* ordered TaWS3.5Te0.5 [#156], neutral sulfur vacancy (VS) (site 5 of 7), 36-atom cell, chemical potentials of the pure elements: r2SCAN+D3(BJ) E_f 3.1 eV
* Ti2As [#139], (001) surface, 14.1-Å-thick slab: optB88-vdW DOS near EF (about ±0.2 eV) 1.040 states/eV per atom
* Ni2CuAl [#47]: r2SCAN formation enthalpy -0.4 eV atom⁻¹ [experimental value: Ni2CuAl (alloy, Pm-3m): formation enthalpy = -155.6 kJ/mol (high-temperature direct reaction calorimetry)]
* Hf2TaAlC3 [#160]: PBEsol DOS near EF (about ±0.4 eV) 0.367 states/eV per atom
* infinite-layer CaCuO2, neutral lithium at an interstitial site (Li_i), supercell of 32 atoms: PBEsol DOS near EF (about ±0.4 eV) 0.162 states/eV per atom
* Cs2OsCl6 [Fm-3m], neutral Os vacancy, 36-atom cell, from the pure elements: r2SCAN E_f 4.9 eV
* SrCa4O5 [C2/m], (010) surface, 6.8 Å film: HSE06 CBM depth below vacuum 1.1 eV
* MgPd8 [I4/mmm], (100) surface, 4.1 Å film: r2SCAN+SOC (remark: doubtful: it includes the strain energy of another functional's geometry) surface formation energy 1.8 J/m2
* Ba2PdSn3 [#69], neutral barium vacancy (VBa) (next to 4 Pd and 8 Sn), supercell of 24 atoms: PBEsol DOS near EF (about ±0.4 eV) 0.573 states/eV per atom
* YAu4 [#12], silver incorporated on the gold sublattice (AgAu), 1 of 24 replaced: r2SCAN ΔE_sub 0.3 eV
* Sc4Cu2GaAl [R-3m], Si substituting for Al, 1 in 4: HSE06 DOS near EF (about ±0.4 eV) 0.456 states/eV per atom
* AlB3N4 [R3m], (11-20) surface, 5.4 Å film: HSE06 calculated Eg^dir 4.461 eV